formula, symmetry, system, theory, computed direct band gap [eV], measured
ZnSb2O6, No. 12, -, DSH, 3.455, "ZnSb2O6 (P42/mnm): band gap = 3.31 eV (single crystal, 295 K, UV-vis absorption edge)"
rhombohedral KNbO3, R3m, "-4.5% biaxial strain in the (11-20) plane, other dimensions held", DD-RSH-CAM, 5.328, -